First-principles data

Measurements on HfMn2 (P63/mmc) find a formation enthalpy of -61 kJ/mol (give or take 0.021, by direct synthesis calorimetry). HfMn<sub>2</sub> [#166] was studied in r²SCAN, where its formation enthalpy equals -0.2 eV per atom. Within r²SCAN, Ba<sub>2</sub>Al<sub>5</sub>As<sub>5</sub> [#156] is found to have a mass density of 4.20 g/cm^3, a signed distance to the hull of all other phases (positive above) of 93 meV/atom, an E<sub>coh</sub> of 3.78 eV per atom and a density of states at the Fermi energy of 0.04 per eV per atom. RbSc<sub>3</sub>Ta<sub>2</sub>Te<sub>2</sub>O<sub>16</sub> [#13] was studied in r²SCAN, where its mass density equals 5.94 g/cm^3, its signed distance to the hull of all other phases (positive above) equals 87 meV/atom and its E<sub>coh</sub> equals 5.88 eV per atom. Ba<sub>3</sub>TiSnS<sub>7</sub> [#173] was studied in r2SCAN+rVV10, where its mass density equals 3.93 g/cm^3, its signed distance to the hull of all other phases (positive above) equals 22 meV/atom and its E<sub>coh</sub> equals 4.85 eV per atom. Within r2SCAN+rVV10, K2W4O13 [P-3] is found to have a net magnetization of 0.0 Bohr magnetons per atom. Li<sub>2</sub>Al<sub>2</sub>SeS<sub>3</sub> [#5] was studied in HSE, where its theoretical minimum direct band gap equals 4.36 eV and its bandgap calculated with spin–orbit coupling (SOC) equals 4.33 eV. The (01-12) surface of CsZrTe2 [R-3m] was studied in r2SCAN+rVV10, where its WF equals 3.2 eV. Within RPBE, LiThCu4 [F-43m] is found to have a ΔE_C (RPBE) of 2.97 eV. Lu2O2(O2) [C2/m] was studied in r²SCAN, where its STH level depth equals 1.74 eV, its stabilisation energy of the self-trapped hole relative to the delocalised hole equals 0.62 eV and its O-site self-trapped hole (STH) level above the valence band edge equals 1.74 eV. Within r²SCAN, the (131) TaPt<sub>2</sub> surface [#63] is found to have a surface energy γ of 2.4 J m-2. Within r2SCAN+rVV10, the (1-10) surface of SrLa5ZnW2O13Cl5 [P-1] is found to have a surface energy γ of 0.7 J m-2. the (110) ordered In<sub>0.75</sub>Ga<sub>0.25</sub>Bi surface [#215] was studied in RPBE, where its surface energy γ equals 0.2 J m-2.